Calculated properties

crystal & space group & case & functional & remark & result & lab value \\
\hline
GeSi₆ & Cm, no. 8 & As replacing Ge (site 2 of 2), on 1 of 6 sublattice sites & DFT (PBEsol) & doubtful: it relaxed to a cell whose proportions differ from the given one's by over 8% & substitution energy 0.47 eV & - \\
Cs₂CdCl₂F₂ & I4/mmm, no. 139 & - & PBE+D3(BJ) & - & hole mass (harmonic mean over directions) 0.831 m_e; shear modulus (Hill average) 9.18 GPa; Young's modulus (Hill average) 24.75 GPa; elastic constant C11 46.45 GPa; elastic constant C12 5.92 GPa; elastic constant C13 21.29 GPa & - \\
monoclinic NaOH(010) slab & - & slab thickness = 5.1 Å & r2SCAN+D3(BJ) & - & electron affinity 1.35 eV & - \\
HfTiGe₂Si₂ & F222, no. 22 & - & DFT-LDA & doubtful: it includes the strain energy of another functional's geometry & energy of formation -0.55 eV/atom & - \\
Cd₂Zn₃Se₄Te & Imm2, no. 44 & - & DFT (PBE) & - & elastic Debye temperature 215.2 K & - \\
Ni3Fe & I4/mmm & Mo substituting for Fe, 1 in 8 & DFT (PBEsol) & doubtful & substitution energy 0.17 eV & - \\
Hf3Ge4Si2 & C222 & - & PET-OMat-S (machine-learned potential) & - & energy of formation -0.42 eV/atom & - \\
In₄AlAs₂Sb₃(11-20) slab & R3m, no. 160 & slab thickness = 6.8 Å & DFT (PBE) & - & surface energy 0.42 J/m2 & - \\
Ga₂AlSbAs₂(11-20) slab & P3m1, no. 156 & slab thickness = 8.3 Å & HSEsol & - & ionization energy 5.39 eV & - \\
2H-TaSe2 & P63/mmc & - & rev-vdW-DF2 & doubtful & density of states within about 0.4 eV of the Fermi level 0.658 states/eV per atom & - \\
NiFe(001) slab & Cccm, no. 66 & slab thickness = 3.7 Å & DFT (PBE) & - & density of states within about 0.2 eV of the Fermi level 1.239 states/eV per atom; spin polarisation near the Fermi level -74.17 %; largest spin moment on one atom 2.916 μB & - \\
Y2O2Se & P-3m1 & neutral O vacancy, 30-atom cell & HSEsol & - & calculated widest gap near the Fermi level 1.482 eV; calculated gap between filled and empty levels 1.364 eV & - \\
zircon-type HfSiO₄ & - & - & HSE03 & - & calculated band gap 6.80 eV & HfSiO4 (amorphous): band gap = 6.0 eV \\
rutile SnO₂ & P4₂/mnm, no. 136 & - & DFT (PBE) & - & volume 12.6 Å³/atom & volume = 11.97 Å³/atom (diffraction) \\
Pb₃CdS₄(11-20) slab & R-3m, no. 166 & slab thickness = 10.2 Å & hybrid DFT (HSE06) & - & calculated band gap 1.15 eV & - \\
corundum-type In₂O₃(0001) slab & - & slab thickness = 9.8 Å & DFT (PBE) & - & mean distance to the nearest neighbour 2.105 Å; distance between the film's outermost nuclei 7.580 Å; shortest distance between two atoms 2.012 Å & - \\